First-principles data

r2SCAN meta-GGA run on Zr2Pt2GaSb in I-42d, +2.4% uniaxial strain along [110], other dimensions held finished: elastic strain energy = 8.565 meV per atom, longitudinal stress in uniaxial tension (+) or compression (−) = 5.391 GPa
WC run on trigonal rubidium lithium mercury fluoride RbLiHgF6 in P312 (remark: doubtful: a missing or small moment may come from starting with too little spin, or none) finished: lowest q = 0 optical phonon frequency ν_opt (minus sign if imaginary) = 57.30 1/cm
HSE06 hybrid DFT run on rhombohedral Au-In-Ga compound AuIn2Ga in R3m finished: cell volume per atom = 23.6 Å3/atom
SevenNet-l3i5 (machine-learned potential) run on orthorhombic NiAsS in Pmn2_1 finished: modulus of rigidity (Hill average) = 32.85 GPa, aggregate Young's modulus Y (VRH) = 88.50 GPa, Poisson's ratio (Voigt–Reuss–Hill average) = 0.347, polycrystalline P-wave velocity = 4.936 km s⁻¹, speed of sound (shear waves, polycrystal) = 2.389 km s⁻¹, Debye temperature from elastic constants = 317.7 K
BEEF-vdW run on alpha-cristobalite SiO2 in P4_12_12, +1% biaxial strain in the (110) plane finished: cell volume per atom = 14.8 Å3/atom [lab value: unstrained SiO2 (P41212): volume = 14.27 Å³/atom (296 K, diffraction)]
HSE06 hybrid DFT run on NaLi3Cl3Br in Pm-3m (remark: doubtful: it includes the strain energy of another functional's geometry) finished: Li4Cl3Br–Na4Cl3Br mixing energy (Pm-3m endmembers as reference) = 18.92 meV per atom
r2SCAN meta-GGA run on cubic manganese gold nitride Mn3AuN in Pm-3m (remark: not the ground state) finished: electronic DOS in a window of about ±0.2 eV centered on the Fermi energy = 0.259 states/eV per atom, spin polarisation of the electronic states near the Fermi level = -18.58 %, maximum local spin moment = 3.470 Bohr magnetons
r2SCAN meta-GGA run on monoclinic strontium silver oxide SrAgO2 in C2/m, +2.4% uniaxial strain along [001], other dimensions held finished: lowest q = 0 optical phonon frequency ν_opt (minus sign if imaginary) = 65.02 1/cm
PET-MAD-S 1.6 (machine-learned potential) run on Ti6Ga2C in P4/mmm, +2% uniaxial strain along [001] (remark: without LO-TO splitting) finished: highest-frequency Γ mode without LO–TO splitting = 738 1/cm
DFT (PBEsol) run on tetragonal Ti-V-Al compound TiVAl2 in P4/mmm finished: ab-plane ρ × λ = 10.70 10⁻¹⁶ Ω m², ρ_0 × λ (∥ c) = 10.12 10⁻¹⁶ Ω m²
DFT (PBEsol) run on rhombohedral W-Cu compound WCu5 in R32 (remark: doubtful: the cells may be in different spin or electronic states, so their differences needn't come from the stated change) finished: ρ_0 × λ (∥ c) = 11.78 10⁻¹⁶ Ω m²
r2SCAN meta-GGA run on trigonal Pb2SnSTe2 in P3m1, +0.8% biaxial strain in the (0001) plane finished: lattice parameter along the a axis = 4.483 Å, cell length c = 10.88 Å, mass density = 7.195 g/cm^3, mean NN distance = 3.071 Å, shortest bond length from Te to its first coordination sphere = 3.114 Å, longest Te bond length in the first coordination shell = 3.351 Å
RPA@r²SCAN run on cubic silver calcium cobalt hydride AgCaCoH6 in F-43m finished: enthalpy of formation = -0.19 eV/atom
DFT (PBEsol) run on cubic Li-Ag-Zn-In compound LiAgZnIn in F-43m finished: cell volume per atom = 16.6 Å3/atom
DFT (PBEsol) run on Sn5Se3Te2 in Immm finished: cell volume per atom = 28.2 Å3/atom
r²SCAN+D3(BJ)-ATM run on SrCa3O4 in Pm-3m, +3% biaxial strain in the (001) plane, other dimensions held finished: lowest q = 0 optical phonon frequency ν_opt (minus sign if imaginary) = 133.4 1/cm, direction-averaged optical dielectric constant = 3.510, n_∞ (orientational average) = 1.874, refractive index difference n_e − n_o = 0.006
PBEsol+SOC run on tetragonal Mo-Co compound MoCo in P4/mmm finished: electronic DOS in a window of about ±0.4 eV centered on the Fermi energy = 0.816 states/eV per atom
MS-B86bl run on trigonal yttrium scandium gold germanide YScAu2Ge2 in P3m1, +1.6% biaxial strain in the (0001) plane, other dimensions held (remark: doubtful: the average over energy may be far from the value at the Fermi level itself, and can even change the other way) finished: electronic DOS in a window of about ±0.2 eV centered on the Fermi energy = 0.236 states/eV per atom
HISS run on orthorhombic indium aluminum phosphide InAl3P4 in Pmm2, on the lattice of InAl3As4 finished: lowest q = 0 optical phonon frequency ν_opt (minus sign if imaginary) = 96.21 1/cm
PET-OMat-S+D3(BJ) (machine-learned potential) run on GaPSe4 in P-42c (remark: doubtful: it relaxed to a cell whose proportions differ from the given one's by over 8%) finished: lowest q = 0 optical phonon frequency ν_opt (minus sign if imaginary) = 55.51 1/cm
WC run on orthorhombic Lu-Pt compound LuPt in Cmcm finished: computed E_gap = 0.00 eV
r2SCAN meta-GGA run on rhombohedral magnesium cadmium zinc oxide Mg2CdZnO4 in R3m, +3% uniaxial strain along [0001], other dimensions held finished: elastic strain energy = 8.886 meV per atom, longitudinal stress in uniaxial tension (+) or compression (−) = 9.346 GPa
r²SCAN0 run on tetragonal Ga3NAs2 in I-4m2 finished: computed E_gap = 1.09 eV
r2SCAN meta-GGA run on tetragonal zirconium germanide Zr2Ge in I4/mcm finished: cell volume per atom = 20.0 Å3/atom
DFT-LDA run on monoclinic Tl2Cu6SeS3 in Cm finished: computed E_gap = 0.29 eV
r2SCAN meta-GGA run on trigonal Sn2Cd4SeTe5 in P3m1, on the lattice of Sn2Ge4SeTe5 finished: lowest q = 0 optical phonon frequency ν_opt (minus sign if imaginary) = 15.96 1/cm
r²SCAN+rVV10 run on trigonal Ti4SnS5Se5 in P3m1 finished: computed E_gap = 0.00 eV
DFT (PBEsol) run on monoclinic Ba2PbSnSe3S in Pm, on the lattice of Ba2CaSnSe3S finished: computed E_gap = 1.11 eV
r2SCAN meta-GGA run on ThCr2Si2-type GdIr2Si2, +1% biaxial strain in the (001) plane finished: total magnetic moment per atom = 0.00 μB per atom
PET-OMat-S (machine-learned potential) run on tetragonal iron cobalt germanide Fe3Co4Ge in P4/mmm, at 2 GPa finished: cell volume per atom = 11.5 Å3/atom
vdW-DF3-opt2 run on trigonal Sc2O2Se in P-3m1 finished: bulk modulus = 134 GPa
r2SCAN meta-GGA run on LaCoGe3 in I4mm finished: electronic DOS in a window of about ±0.2 eV centered on the Fermi energy = 0.354 states/eV per atom